DFT (PBEsol) predicts that PtNiSi (space group I-4m2) (at the lattice parameters of PtPdSi) has a density of states within about 0.2 eV of the Fermi level of 0.558 states/eV per atom, a mean Fermi velocity of 5.416 10⁵ m/s and a largest spin moment on one atom of 0.000 μB.

In experiments on HfAl (Cmcm) at ambient pressure, the melting point is 2073 K (congruent melting point from the assessed Al-Hf phase diagram). r2SCAN meta-GGA predicts that CrB-type HfAl (5 GPa) has a density of states within about 0.2 eV of the Fermi level of 0.485 states/eV per atom, a mean Fermi velocity of 5.429 10⁵ m/s and a melting point of 2024 K.